monoclinic MoTiSe3Te (P21/m), under uniaxial strain of +0.5% in the [100] direction by rev-vdW-DF2 => lattice constant a 6.241 Å, lattice constant b 3.439 Å, lattice constant c 12.46 Å, density 6.311 g/cm³, mean distance to the nearest neighbour 2.583 Å, shortest distance from Se to its first shell of neighbours 2.516 Å
orthorhombic Cu2WS2Se2 (Fmm2), P = 2 GPa by HSEsol => calculated smallest direct gap 1.976 eV
CoPtCu6 (P-6m2), +1.5% biaxial strain in the (0001) plane, other dimensions held by MACE-MPA-0 (machine-learned potential) => energy relative to the unstrained cell 5.803 meV/atom, mean in-plane stress, positive in tension 4.754 GPa
trigonal CdZnO2 (P3m1) by DFT-HSE06 => calculated band gap 1.47 eV
matlockite (PbFCl) (P4/nmm), +1.5% biaxial strain in the (001) plane by RPBE => calculated smallest direct gap 3.637 eV; vs experiment: unstrained PbFCl (P4/nmm): band gap 5.2 eV (single crystal, reflection spectroscopy)
LiAg2 (P2/m), +1% uniaxial strain along [010] by SevenNet-l3i5 (machine-learned potential) => energy relative to the unstrained cell 0.190 meV/atom, uniaxial stress, positive in tension 0.348 GPa
Mg6ZnSe7 (R-3m) by PBEsol+D3(BJ) => mean electron mass 0.32 m_e
BaSrZr2O6 (P4/mmm), +6.75% shear strain between [100] and [001] by GW (G0W0@PBE) => calculated smallest direct gap 4.607 eV
trigonal Hf2S2SeTe (P3m1), ε_biax = -1.2% in the (0001) plane by rev-vdW-DF2 => volume 24.3 Å³/atom
Pt3NiGe2Si2 (Pm), -4.5% biaxial strain in the (001) plane by SevenNet-l3i5 (machine-learned potential) => volume 14.9 Å³/atom
Sn2HgSeTe2 (P-3m1) by DFT-PBE => density 7.178 g/cm³, mean distance to the nearest neighbour 3.079 Å, lattice constant a 4.419 Å, lattice constant c 10.56 Å, mean distance from the Hg site to its 6 nearest neighbours 3.115 Å
trigonal Mo2SSe3 (P3m1), biaxially strained by +3% in the (0001) plane, cell otherwise fixed by GFN1-xTB (tight binding) (remark: doubtful: it relaxed to a cell whose proportions differ from the given one's by over 8%) => calculated band gap 0.48 eV